formula; symmetry; system; method; remark; result; expt.
BiK3O3; No. 198; -0.75% biaxial strain in the (111) plane; PET-OMAD-S+D3(BJ) (machine-learned potential); -; "energy relative to the unstrained cell 0.245 meV/atom; mean in-plane stress, positive in tension -0.277 GPa"; -
ZrS2 (zirconium disulphide); No. 137; -; r²SCAN; doubtful; mean electronic relative permittivity 11.97; ZrS2 (CdI2 type, P-3m1): electronic permittivity = 9.23 (in the basal plane, 298 K, infrared reflectance)
AlGa2InSb4; No. 160; -; r2SCAN+rVV10; doubtful: the gap is so narrow that the bands may be inverted; hole mass (harmonic mean over directions) 0.062 m_e; -
LuNbO4 (lutetium orthoniobate); No. 65; -; MACE-MPA-0 (machine-learned potential); -; lowest optical phonon at the zone centre (negative if imaginary) -190.1 cm⁻¹; -
NiPtCo3Fe5; No. 38; +1% biaxial strain in the (001) plane; GGA-PBEsol; -; "density of states within about 0.2 eV of the Fermi level 1.057 states/eV per atom; spin polarisation near the Fermi level -38.23 %; largest spin moment on one atom 2.669 μB; energy relative to the unstrained cell 0.975 meV/atom; mean in-plane stress, positive in tension 1.184 GPa"; -
GeBi2Te4; No. 166; -; GFN1-xTB (tight binding); -; volume 28.2 Å³ per atom; volume = 29.61 Å³/atom (diffraction)
Mg8S7Se; No. 156; +0.5% uniaxial strain along [0001]; GGA-PBE; -; calculated smallest direct gap 2.589 eV; -
Ti3HfSi4; No. 6; -0.5% biaxial strain in the (001) plane; GGA-PBEsol; -; "density of states within about 0.2 eV of the Fermi level 0.291 states/eV per atom; energy relative to the unstrained cell 0.783 meV/atom; mean in-plane stress, positive in tension -1.473 GPa"; -
Al2ScIn3N6; No. 157; -; PET-MAD-S 1.6 (machine-learned potential); -; lowest optical phonon at the zone centre (negative if imaginary) 134.2 cm⁻¹; -
VTaO4; No. 65; on the lattice of TaNbO4; GGA-PBEsol; -; magnetic moment 0.31 μB per atom; -
NbScS4; No. 10; -; rev-vdW-DF2; -; volume 20.6 Å³ per atom; -
Ga2InP3; No. 44; -; GFN1-xTB (tight binding); -; volume 23.4 Å³ per atom; -